DFT results

r2SCAN predicts that ordered Zr$_{0.25}$Ti$_{0.75}$O$_2$ [C222] (+0.8% biaxial strain in the (010) plane) (remark: doubtful) has a m$_h$* (harmonic average over directions) of 2.293 mₑ.
LDA predicts that ordered SnS$_{0.25}$Se$_{0.75}$ [Pm] has a m$_h$* (harmonic average over directions) of 0.234 mₑ.
r2SCAN gives TiSiO$_4$ [P$\bar{3}$m1] a m$_h$* (harmonic average over directions) of 1.176 mₑ.
LDA predicts that rutile GeO2 [P42/mnm] (+1% uniaxial strain along [001]) has a m$_h$* (harmonic average over directions) of 1.250 mₑ, an energy relative to the unstrained structure of 1.221 meV/atom and an applied uniaxial stress (σ > 0 for tension) of 4.272 GPa.
PBE predicts that MnZnSSe [Cm] (remark: doubtful) has a m$_h$* (harmonic average over directions) of 0.551 mₑ.
PBEsol gives La2PbS4 [I-42d] (-2.4% biaxial strain in the (110) plane, other dimensions held) a m$_h$* (harmonic average over directions) of 0.740 mₑ, an energy relative to the unstrained structure of 15.88 meV/atom and an average of the two in-plane principal stresses (tension taken as positive) of -4.742 GPa.
Experiment gives NiWO4 (P2/c) an ordered moment of 2.25 μB (for Ni, by neutron diffraction, on a single crystal). PBE gives monoclinic NiWO$_4$ (+1.5% biaxial strain in the (001) plane, other dimensions held) a m$_h$* (harmonic average over directions) of 2.538 mₑ, a largest atomic spin magnetic moment of 1.571 μB, an energy relative to the unstrained structure of 4.449 meV/atom and an average of the two in-plane principal stresses (tension taken as positive) of 4.652 GPa.
PBEsol predicts that MnNiC$_2$O$_6$ [R$\bar{3}$] (remark: doubtful) has a m$_h$* (harmonic average over directions) of 3.371 mₑ.
Experiment gives NiO (rocksalt, Fm-3m) a hole mass of 6 m_e. WC gives NiO [R$\bar{3}$m] (remark: doubtful) a m$_h$* (harmonic average over directions) of 1.002 mₑ.
mBJ gives CaSi6N8 [Imm2] a m$_h$* (harmonic average over directions) of 1.832 mₑ.
vdW-DF-cx predicts that ordered CdI$_{1.5}$Cl$_{0.5}$ [R$\bar{3}$m] (+1.6% biaxial strain in the (0001) plane) (remark: doubtful) has a m$_h$* (harmonic average over directions) of 0.683 mₑ.
PBEsol predicts that ZrTiS4 [P-4m2] (remark: doubtful: the gap is so narrow that the bands may be inverted) has a m$_h$* (harmonic average over directions) of 0.251 mₑ.